Formula  Space group  Functional  Cell volume per atom [Å³ per atom]  experiment
1:2 ordered perovskite Ba3MgNb2O9  -  r²SCAN+D3  13.6  volume 13.65 Å³/atom (diffraction)
Au3Y  Pmmn, No. 59  r²SCAN+D3  19.4  -
delta-YH2  Fm-3m  vdW-DF-cx  11.4  volume 11.71 Å³/atom (diffraction)
L12 Cu3Pd  -  revTPSS  12.2  volume 12.56 Å³/atom (diffraction)
defect chalcopyrite HgGa2S4  I-4  PBEsol  22.2  volume 22.21 Å³/atom (diffraction)
Ba2GdInTe5  Cmc21  PBE  37.5  volume 35.32 Å³/atom (153 K, diffraction)
CdCuO6Se2  P2_1/c, No. 14  r²SCAN+D3  13.9  volume 14.13 Å³/atom (293 K, diffraction)
monoclinic CaO5Si2  -  SCAN  10.0  volume 10.00 Å³/atom (diffraction)
Cs2F6Hf  P-3m1, No. 164  revPBE+D3  21.3  volume 19.65 Å³/atom (diffraction)
GdPt2  Fd-3m, No. 227  vdW-DF2  21.1  volume 18.54 Å³/atom (diffraction)
hcp Sc  -  r²SCAN+D3  24.4  volume 24.97 Å³/atom (diffraction)
sulvanite Cu3S4V  P-43m, No. 215  rev-vdW-DF2  19.3  volume 19.59 Å³/atom (diffraction)
Ni2P  P-62m, No. 189  PBE+D3  10.8  volume 11.17 Å³/atom (diffraction)
cubic Laves phase LaRu2  -  vdW-DF3-opt2  18.7  volume 19.10 Å³/atom (diffraction)
C15 Cr2Nb  -  PBE0  13.5  volume 14.13 Å³/atom (diffraction)
BrInSb2Se4  C2/m, No. 12  vdW-DF-cx  27.1  volume 27.35 Å³/atom (293 K, diffraction)
hexagonal close-packed Os  -  SCAN  13.7  volume 13.99 Å³/atom (diffraction)
B6LaNi12  Cmc2_1, No. 36  optB88-vdW  10.4  volume 10.37 Å³/atom (diffraction)
rock-salt BrNa  Fm-3m, No. 225  revPBE  29.4  volume 26.65 Å³/atom (305 K, diffraction)
D022 Al3Ti  I4/mmm, No. 139  BLYP  16.4  -
bcc Rb  -  BEEF-vdW  94.0  volume 88.70 Å³/atom (90 K, diffraction)
bytízite (Cu3SbSe3)  -  vdW-DF-cx  20.1  volume 20.70 Å³/atom (diffraction)
chalcopyrite AgGaSe2  I-42d  PBEsol  24.3  volume 24.42 Å³/atom (diffraction)
NbO4Sm  C2/c, No. 15  PBE+D3  13.0  -